DFT results

According to WC, HfZrW2Mo2 (Imm2, #44) (9 GPa) has a density of states within about 0.2 eV of the Fermi energy of 0.477 states/eV per atom.

According to optB86b-vdW, ordered Ta0.5Nb0.5P (Pmm2, #25) has a density of states within about 0.2 eV of the Fermi energy of 0.181 states/eV per atom and a Fermi-surface average of vF of 3.419 10⁵ m/s.

According to DFT-PBE, MgPb (Pmma) (+1% uniaxial strain along [010]) has a density of states within about 0.2 eV of the Fermi energy of 0.420 states/eV per atom, a Fermi-surface average of vF of 11.07 10⁵ m/s and a longitudinal stress in uniaxial tension (+) or compression (−) of 0.178 GPa.

According to revTPSS, Hf2TiN3 (P-3m1, #164) (biaxial ε∥ = +4.5%, (0001) plane) has a density of states within about 0.2 eV of the Fermi energy of 0.367 states/eV per atom.

According to AM05, CaPd2P2 (I4/mmm) has a density of states within about 0.2 eV of the Fermi energy of 0.352 states/eV per atom.

At the DFT-PBEsol level, W2Mo2Ru3Rh (Pm, #6) (ε_[100] = -3.6%, uniaxial) shows a density of states within about 0.2 eV of the Fermi energy of 0.809 states/eV per atom, a strain energy Es of 20.54 meV atom⁻¹ and a longitudinal stress in uniaxial tension (+) or compression (−) of -11.69 GPa.

At the DFT-r2SCAN level, AuGaSe2 (P3m1) shows a density of states within about 0.2 eV of the Fermi energy of 0.234 states/eV per atom.

According to DFT-PBEsol, Sn2HfRuO6 (P4/mmm, #123) (4 GPa) has a density of states within about 0.2 eV of the Fermi energy of 0.383 states/eV per atom, an electron spin polarization in an energy window around EF of 8.90 % and a largest local spin magnetic moment μ_spin of 0.650 Bohr magnetons.

According to DFT-PBE, NaCl-type HfC has a density of states within about 0.2 eV of the Fermi energy of 0.142 states/eV per atom, a modulus of rigidity (Hill average) of 184.6 GPa, a Hill Young's modulus EH of 441.2 GPa, a C11 of 510.4 GPa, a C12 of 106.4 GPa and a C44 of 173.9 GPa. As measured, it has a shear modulus of 193 GPa (B1 NaCl), a Young's modulus of 424 GPa (rock salt), a C11 of 500 GPa, a C12 of 114 GPa (B1 NaCl, 298 K) and a C44 of 180 GPa.

According to DFT-PBE, B2 NiMn (1.5 GPa) has a density of states within about 0.2 eV of the Fermi energy of 0.762 states/eV per atom, a Fermi-surface average of vF of 3.552 10⁵ m/s, an electron spin polarization in an energy window around EF of -59.86 % and a largest local spin magnetic moment μ_spin of 3.513 Bohr magnetons.

At the DFT-PBEsol level, a 2D slab of TiBr3 (uniaxial Δa/a0 = +1.5%, with a the shortest lattice vector) shows a density of states within about 0.2 eV of the Fermi energy of 0.572 states/eV per atom, an electron spin polarization in an energy window around EF of 99.89 %, a largest local spin magnetic moment μ_spin of 0.781 Bohr magnetons, a strain energy Es of 0.870 meV atom⁻¹ and an in-plane uniaxial stress (+ tensile, − compressive) of 0.406 N/m.

According to DFT-PBEsol, a sheet of NbS2 has a density of states within about 0.2 eV of the Fermi energy of 0.837 states/eV per atom.

At the DFT-PBEsol level, Lu2FeCoC2 (Pmmm) (remark: doubtful: the average over energy may be far from the value at the Fermi level itself, and can even change the other way) shows a density of states within about 0.2 eV of the Fermi energy of 0.653 states/eV per atom.

According to DFT-r2SCAN, PtSn4 (Ccce) (-3.6% biaxial strain in the (001) plane) has a density of states within about 0.2 eV of the Fermi energy of 0.265 states/eV per atom, a strain energy Es of 29.86 meV atom⁻¹ and a half-trace of the in-plane stress tensor (compression negative) of -6.161 GPa.

At the DFT-r2SCAN level, CdPd2 (Fd-3m, #227) (remark: doubtful) shows a density of states within about 0.2 eV of the Fermi energy of 0.558 states/eV per atom.

According to rev-vdW-DF2, CdSiAsI (P3m1, #156) (remark: doubtful) has a density of states within about 0.2 eV of the Fermi energy of 0.170 states/eV per atom.

According to vdW-DF-cx, Pb2Si2Se3Te3 (Cm, #8) has a density of states within about 0.2 eV of the Fermi energy of 0.288 states/eV per atom.

According to DFT (LDA), PtPd3SiGe3 (Pm) has a density of states within about 0.2 eV of the Fermi energy of 0.294 states/eV per atom.

At the DFT-PBEsol level, a sheet of HfSnTe2Se2 shows a density of states within about 0.2 eV of the Fermi energy of 0.241 states/eV per atom.

According to DFT-r2SCAN, YCoGe5 (P4/mmm) has a density of states within about 0.2 eV of the Fermi energy of 0.539 states/eV per atom.

At the WC level, cubic perovskite SrNbO3 (Pm-3m, #221) (ε_[110] = -0.5%, uniaxial) (remark: doubtful) shows a density of states within about 0.2 eV of the Fermi energy of 0.247 states/eV per atom.

According to MS2, Cd2OTe (P3m1, #156) (1 GPa) has a density of states within about 0.2 eV of the Fermi energy of 0.245 states/eV per atom.

At the DFT-PBE level, ordered Zn0.875Mg0.125 (P-6m2, #187) shows a density of states within about 0.2 eV of the Fermi energy of 0.225 states/eV per atom.

According to DFT-r2SCAN, Co2NiSi6 (I4/mmm) (+1% uniaxial strain along [110]) has a density of states within about 0.2 eV of the Fermi energy of 0.235 states/eV per atom.

At the DFT-PBE level, Sr2ZrTaO6 (P4/mmm) (on the lattice of Sr2ZrVO6) shows a density of states within about 0.2 eV of the Fermi energy of 0.159 states/eV per atom.

According to rev-vdW-DF2, InSn (P63/mmc, #194) has a density of states within about 0.2 eV of the Fermi energy of 0.515 states/eV per atom.

At the DFT (LDA) level, a 2D slab of ZrSnSe4 (uniaxial strain of +1.2% in the sheet plane, transverse to the shortest primitive vector) shows a density of states within about 0.2 eV of the Fermi energy of 0.194 states/eV per atom, a strain energy Es of 0.764 meV atom⁻¹ and an in-plane uniaxial stress (+ tensile, − compressive) of 0.625 N/m.

At the revPBE level, Ce2BiO2 (I4/mmm, #139) shows a density of states within about 0.2 eV of the Fermi energy of 1.896 states/eV per atom, an electron spin polarization in an energy window around EF of 89.19 % and a largest local spin magnetic moment μ_spin of 0.557 Bohr magnetons.

At the DFT-PBEsol level, VFeC (P3m1, #156) (ε_[0001] = -0.8%, uniaxial) (remark: doubtful) shows a density of states within about 0.2 eV of the Fermi energy of 0.975 states/eV per atom and an electron spin polarization in an energy window around EF of 11.70 %.

According to DFT-PBEsol, Cu2NiSn (Amm2, #38) (under biaxial strain of +2% in the (001) plane, other dimensions fixed) has a density of states within about 0.2 eV of the Fermi energy of 0.450 states/eV per atom, a strain energy Es of 10.04 meV atom⁻¹ and a half-trace of the in-plane stress tensor (compression negative) of 5.974 GPa.

At the DFT (LDA) level, In5N2As3 (R3m, #160) (ε_[0001] = +1.6%, uniaxial) shows a density of states within about 0.2 eV of the Fermi energy of 0.162 states/eV per atom.

At the DFT-PBEsol level, CoTi (Pm-3m, #221) shows a density of states within about 0.2 eV of the Fermi energy of 1.066 states/eV per atom, a Fermi-surface average of vF of 3.224 10⁵ m/s, a C12 of 150.8 GPa, a C44 of 64.73 GPa and a largest local spin magnetic moment μ_spin of 0.750 Bohr magnetons. In experiments on CoTi (Pm-3m), the C12 is 129 GPa (rectangular parallelepiped resonance) and the C44 is 68 GPa (rectangular parallelepiped resonance).